First-principles data

At the PBEsol level, TaNb3 (space group Fm-3m) shows a bulk modulus K of 188 GPa. At the PBE level, Heusler TiFe2Sn (space group Fm-3m) (remark: doubtful: it includes the strain energy of another functional's geometry) shows a ΔHf of -0.25 eV/atom. According to PBE, the (001) facet of o-zirconium ruthenium phosphide (thickness t = 14.6 Å) has a work function φ of 2.94 eV. At the PBEsol level, the (010) facet of Si5C2Ge3 (space group Cm) (thickness t = 3.5 Å) shows a ⟨dNN⟩ of 2.027 Å, a slab thickness d between the centres of the outermost atoms of 3.489 Å and a smallest interatomic separation of 1.799 Å. According to LDA, a 2D sheet of PbHgSe2 (space group R3m) (3-layer-thick film) (remark: doubtful) has an IP of 5.32 eV. According to PBE, a neutral Te monovacancy in ZnTe (zinc telluride) (space group Imm2) (-3% biaxial strain in the (110) plane, 32-atom supercell) has a mean radial shift ⟨Δr⟩ of the defect's first neighbours (negative if inward) of -0.146 Å and a maximum atomic displacement in the host lattice of 0.875 Å. According to revPBE, the (100) facet of IrCo4 (space group C2/m) (thickness t = 7.3 Å) has a magnetic moment per atom of 1.44 μ_B/atom. According to PBE, ZrWTe8 (space group P422) has a lowest zone-center optical phonon frequency (negative if imaginary) of 51.99 cm⁻¹. According to r²SCAN, the (010) facet of MgCdZn2O4 (space group Amm2) (thickness t = 3.9 Å) has a surface energy of 2.84 J m⁻². According to r²SCAN, the (010) facet of Al3NPSb (space group Cm) (thickness t = 5.4 Å) has a surface energy of 0.75 J m⁻². At the PBE+D3(BJ) level, a 2D sheet of 3R-niobium diselenide (2-layer-thick film) shows a work function φ of 5.53 eV. When NbSe2 (P63/mmc) is measured, the work function is 5.9 eV. At the PBEsol level, the (100) facet of Ni2CuSn (space group Ama2) (thickness t = 4.2 Å) shows a surface energy of 1.37 J m⁻². According to PET-OMat-S (machine-learned potential), Al2Ga2AsPSb2 (space group Pm) has a volume per atom of 26.1 Å³ per atom. According to revPBE, Cu substituting for Zn in MgZnO2 (space group P-4m2) (1 in 8) has a M_tot per cell of 1 μB and a maximum atom-resolved spin moment of 0.566 μB. According to PBE+D3(BJ), BiSb3Se2Te4 (space group P1) has an a of 4.220 Å, a lattice constant b of 7.295 Å and a cell length c of 10.13 Å. According to GFN1-xTB (tight binding), neutral interstitial Ti in 1T-titanium disulfide (+1.5% biaxial strain in the (0001) plane, 27-atom supercell) has a density of states N(E) averaged over approximately EF ± 0.4 eV of 0.901 states/eV per atom. According to SevenNet-0 (machine-learned potential), the (100) surface of NaYBi (space group I4/mmm) (9.6 Å film) has a surface energy of 0.41 J m⁻². At the PBE level, the (001) surface of α-NaVO3 (space group C2/c) (8.4 Å film) shows a CBM depth below vacuum of 3.63 eV. At the PBEsol level, a 2D sheet of BiSb3O2S4 shows a calculated band gap of 1.75 eV. According to PBE, a Hf-on-Zr substitution in ZrS (zirconium monosulfide) (space group Pmmn) (6.25% Hf doping, +1% biaxial strain in the (100) plane) has an a of 3.557 Å, a lattice constant b of 3.643 Å, a cell length c of 5.591 Å, an average of the 6 shortest interatomic distances from the doping site of 2.662 Å and a change in average atomic volume of -0.313 %. At the PBEsol level, a neutral Al monovacancy (site 2 of 2) in ScGaAl2O6 (space group Cm) (periodic cell with 30 atoms) (remark: doubtful: the moment doesn't fit the electron count, so bands are partly filled on this k-mesh) shows a calculated largest eigenvalue gap in the neighborhood of the Fermi level of 3.637 eV and a calculated HOMO-LUMO gap of 0.000 eV. According to PBE+D3(BJ), a 2D sheet of Pd3P2S8 (palladium thiophosphate) (space group P-3m1) (thickness 1 layer) has an IP of 6.39 eV. At the revPBE level, the (110) facet of MnCoPdNi (space group Pmm2) (thickness t = 4.2 Å) (remark: doubtful: it includes the strain energy of another functional's geometry) shows a surface energy of 1.64 J m⁻². At the PBE+D3(BJ) level, a 2D sheet of InGaS2 (space group P6_3mc) (thickness 1 layer) shows a ΔHf of -0.59 eV/atom.